DFT results

PET-OMAD-S (machine-learned potential) predicts that tetragonal AsCMg2Y (P4mm) has a volume of 18 Å³ per atom.
MACE-MPA-0 (machine-learned potential) gives SnGeSi2O8 (Pm) a volume of 10 Å³ per atom.
LAK predicts that rutile tin dioxide has a volume of 12 Å³ per atom. In experiments on it, the volume is 11.97 Å³/atom (diffraction).
LDA predicts that orthorhombic Mo3N2Ti (Imm2) has a volume of 12 Å³ per atom.
PET-MAD-S 1.6 (machine-learned potential) predicts that orthorhombic Li2NaO2Rb (Pmn2_1) (+1.2% [001] uniaxial strain) has a volume of 16 Å³ per atom.
PW91 gives rhombohedral MgS4SeZn4 (R3m) a volume of 22 Å³ per atom.
PBE+U predicts that orthorhombic Ag2CoF7Pd (Imma) has a volume of 14 Å³ per atom.
PBEsol gives trigonal AlGa3N2P2 (P3m1) a volume of 15 Å³ per atom.